crystal  space group  theory  remark  formation energy from the elements [eV/atom]  lab value
GaIn  C2/m, #12  RPBE  -  0.04  -
GaInNAs  R3m, #160  DFT (PBEsol)  -  -0.10  -
La₂ZnO₄  I4/mmm, #139  DFT (PBEsol)  -  -2.85  -
AgTi₂  I4/mmm, #139  SevenNet-0 (machine-learned potential)  -  -0.13  formation enthalpy = -6.901 kJ/mol (powder, direct synthesis calorimetry)
Sn₄Ge₉Si₃  P3m1, #156  PET-MAD-S 1.6 (machine-learned potential)  -  0.10  -
Hf3ZrN2  Amm2  AM05  -  -1.46  -
Sn₂K  Fd3̄m, #227  DFT (r2SCAN)  doubtful  -0.16  -
BaSb₂  Cmmm, #65  DFT (PBE)  -  -0.65  -
SnMoO₄  Cmmm, #65  DFT (PBEsol)  doubtful: it includes the strain energy of another functional's geometry  -1.72  -
Al₆NiCoRu  P3m1, #156  DFT (r2SCAN)  -  -0.33  -
Gd₂GeSi₃  Pnma, #62  PBE+U  -  -0.47  -
InSc₄Y₃N₈  Pmmm, #47  PET-OMat-S (machine-learned potential)  -  -1.55  -